Computed values

According to DFT (PBEsol), rock-salt CaTe (Fm-3m) (at 0.5 GPa) has an average volume per atom of 31 Å3/atom. In the lab, CaTe (Fm-3m) at ambient pressure shows a volume of 31.93 Å³/atom (diffraction).
According to DFT (PBEsol), PtCd (P4/mmm) has an average volume per atom of 17 Å3/atom.
According to AM05, ScAlN2 (R-3m, No. 166) (-0.8% equibiaxial strain in (0001)) has an average volume per atom of 10 Å3/atom.
At the rSCAN level, AlN (-2.25% strain applied along the [11-20] axis) shows an average volume per atom of 10 Å3/atom. Experimentally, unstrained AlN (P63mc) has a volume of 10.43 Å³/atom (diffraction).
According to DFT (PBEsol), Nb has an average volume per atom of 18 Å3/atom. Experiment gives it a volume of 17.98 Å³/atom (diffraction).
At the PET-OMAD-S (machine-learned potential) level, Al (-1% equibiaxial strain in (110)) shows an average volume per atom of 16 Å3/atom. When unstrained Al (Fm-3m) is measured, the volume is 16.41 Å³/atom (diffraction).
At the r2SCAN meta-GGA level, rock-salt BaS (Fm-3m, No. 225) (-1% equibiaxial strain in (001)) shows an average volume per atom of 33 Å3/atom. When unstrained BaS (Fm-3m) is measured, the volume is 32.58 Å³/atom (diffraction).
At the DFT (PBEsol) level, Al3BAs4 (P-43m, No. 215) shows an average volume per atom of 20 Å3/atom.
At the DFT (PBEsol) level, rock-salt SrSe (Fm-3m) (at 2 GPa) shows an average volume per atom of 28 Å3/atom. When SrSe (Fm-3m) at ambient pressure is measured, the volume is 30.23 Å³/atom (diffraction).
At the MACE-MPA-0 (machine-learned potential) level, rock-salt TiN (Fm-3m) (+3.6% uniaxial strain along [001]) shows an average volume per atom of 10 Å3/atom. In the lab, unstrained TiN (Fm-3m) shows a volume of 9.51 Å³/atom (diffraction).
According to PET-OMat-S (machine-learned potential), B2 NiAl (Pm-3m, No. 221) has an average volume per atom of 12 Å3/atom. Experiment gives it a volume of 11.96 Å³/atom (diffraction).
According to PBE+rVV10L, fluorite-type PtAl2 (Fm-3m, No. 225) (+3% equibiaxial strain in (110)) has an average volume per atom of 18 Å3/atom. Experiment gives unstrained PtAl2 (Fm-3m) a volume of 17.20 Å³/atom (diffraction).
According to DFT (PBE), ScInN2 (P-4m2) (+1.2% uniaxial strain along [001]) has an average volume per atom of 15 Å3/atom.
At the DFT (PBEsol) level, AlNbRu2 (P4/mmm, No. 123) shows an average volume per atom of 14 Å3/atom. In experiments on AlNbRu2 (Fm-3m), the volume is 14.43 Å³/atom (diffraction).
At the DFT (PBE) level, B1 RbF (at p = 3 GPa) shows an average volume per atom of 22 Å3/atom. In the lab, RbF (Fm-3m) at ambient pressure shows a volume of 22.43 Å³/atom (diffraction).
According to DFT (PBE), hcp Re (at p = 8 GPa) has an average volume per atom of 15 Å3/atom. In the lab, Re (P63/mmc) at ambient pressure shows a volume of 14.71 Å³/atom (diffraction).